Simulation summary

hafnium cobalt iridium antimonide Hf₄CoIr₃Sb₄ (space group P4̄3m, no. 215), under uniaxial strain of -1.5% in the [111] direction | r2SCAN | hole effective mass (harmonic mean over directions): 0.322 m₀ | E(ε) − E(0): 3.134 meV atom⁻¹ | uniaxial tensile stress (negative in compression): -3.300 GPa
PbHgSTe (space group P3m1) | PET-OMat-S (machine-learned potential) | C11: 45.62 GPa | C12: 21.72 GPa | C13: 13.57 GPa | C33: 27.60 GPa | C44: -6.67 GPa
zirconium copper silicide ZrCuSi₂ (space group P4/nmm, no. 129), biaxial ε∥ = -3%, (001) plane | PBEsol | density of states within about 0.2 eV of the Fermi energy: 0.353 states/eV per atom | E(ε) − E(0): 23.53 meV atom⁻¹ | average in-plane stress (tensile positive): -8.618 GPa
nickel indium antimonide Ni₂InSb (space group Pmn2₁, no. 31) | PET-OMat-S (machine-learned potential) | heat of formation: -0.14 eV/atom
Zn7S4Se3 (space group R3m), -0.8% biaxial strain in the (0001) plane | r2SCAN | me*: 0.17 m₀
YNbO4 (space group P2/c), -1% biaxial strain in the (010) plane | PBEsol | volume: 11.9 A^3/atom; vs expt.: unstrained YNbO4 (C2/c): volume = 12.36 Å³/atom (diffraction)
CsRbClI (space group P4mm), -2.4% biaxial strain in the (001) plane | PBEsol | me*: 0.38 m₀
GaIn₃As₂Sb₂ (space group P4̄m2, no. 115), biaxial ε∥ = -0.75%, (001) plane | PBE | volume: 31.2 A^3/atom
CuAu-ordered Ga2AsSb (space group P-4m2), -1.2% biaxial strain in the (001) plane | LDA | lowest optical phonon frequency at Γ (imaginary shown as negative): 61.12 cm^-1
In2PO5 (space group P-1), -1.5% biaxial strain in the (001) plane | PBEsol (remark: doubtful) | hole effective mass (harmonic mean over directions): 2.314 m₀
Zr₂GeSiO₈ (space group C2/m, no. 12) | mBJ | calculated Eg (direct): 2.803 eV
SnSi₃Ge₄ (space group Cm, no. 8), biaxial ε∥ = +1.6%, (001) plane | PBE | a: 13.56 Å | unit-cell parameter b: 8.220 Å | c-axis lattice parameter: 9.711 Å | ρ: 4.222 g/cc | mean nearest-neighbour (NN) spacing: 2.466 Å | d_min(Si–first shell): 2.423 Å
lanthanum yttrium niobium oxide LaYNb₂O₈ (space group P2, no. 3) | PBEsol | volume: 12.8 A^3/atom
niobium tantalum oxide NbTaO₄ (space group Cmmm, no. 65), external pressure of 2 GPa | PBE | a: 7.018 Å | unit-cell parameter b: 7.011 Å | c-axis lattice parameter: 2.904 Å | ρ: 7.853 g/cc | mean nearest-neighbour (NN) spacing: 2.024 Å | avg. NN distance at the Ta site (6 neighbors): 2.044 Å
bayerite H₃AlO₃ (space group P2₁/c, no. 14) | PBE+D3(BJ) (remark: doubtful) | hole effective mass (harmonic mean over directions): 1.701 m₀
rubidium potassium telluride RbKTe₃ (space group Cmc2₁, no. 36) | PBEsol (remark: without LO-TO splitting) | highest optical phonon frequency at Γ: 154 cm^-1
GeBiSbTe₄, sheet, in-plane εxx = εyy = +1% | WC | hole effective mass (harmonic mean over directions): 0.398 m₀
nickel silver silicide NiAgSi₄ (space group P4/mmm, no. 123), biaxial ε∥ = -3%, (001) plane | PBEsol | volume: 15.2 A^3/atom
Mo2SeS3, sheet, +0.8% biaxial strain in its plane | PBE | electron affinity: 4.24 eV
SnCdSiGeO₇ (space group P1, no. 1), under uniaxial strain of +2.4% in the [010] direction | r2SCAN | volume: 12.6 A^3/atom
neodymium manganese germanide NdMn₂Ge₉ (space group C2/c, no. 15) | PBE | volume: 19.5 A^3/atom
intermetallic WAl (space group C2/m, no. 12), at the lattice parameters of TiAl | PBEsol | density of states within about 0.2 eV of the Fermi energy: 0.678 states/eV per atom
intermetallic Cu₃In₄Sn (space group P4mm, no. 99) | PBE+D3 (remark: doubtful) | density of states within about 0.2 eV of the Fermi energy: 0.432 states/eV per atom
tantalum rhenium sulfide TaReS₄, sheet | PBE | calculated Eg (direct): 1.599 eV
Ga₃N₂Sb (space group I4̄m2, no. 119) | PBEsol | volume: 16.2 A^3/atom
tetragonal perovskite NbKO₃, -2.25% [110] uniaxial strain, lateral dimensions fixed | GW (G₀W₀@PBE) | calculated electronic band gap: 2.89 eV
tantalum phosphide Ta₅P₆ (space group P6₃/mcm, no. 193) | MACE-MPA-0 (machine-learned potential) | volume: 16.2 A^3/atom
CdPbSSe (space group P3m1, no. 156) | PBEsol | calculated Eg (direct): 0.767 eV
gallium aluminum oxide GaAl₃O₆ (space group R3, no. 146), +2% [112̄0] uniaxial strain, lateral dimensions fixed | HSE06@PBE (remark: doubtful: the step to a band edge, which was taken from another method's bands, may not hold here) | calculated electronic band gap: 6.35 eV; vs expt.: GaAl3O6 (alloy, R-3c): band gap = 7.88 eV (film, XPS energy-loss onset)
Li2TaNbO6 (space group R3) | r2SCAN | hole effective mass (harmonic mean over directions): 1.914 m₀
Pb3ZrTi2O9 (space group P4mm), -0.5% uniaxial strain along [001] | PW91 | hole effective mass (harmonic mean over directions): 0.494 m₀
vanadium nitride VN (space group Fm3̄m, no. 225) | LDA | a: 4.047 Å | ρ: 6.508 g/cc | mean nearest-neighbour (NN) spacing: 2.023 Å; vs expt.: a = 4.139 Å (powder), density = 6.11 g/cm³ (cubic)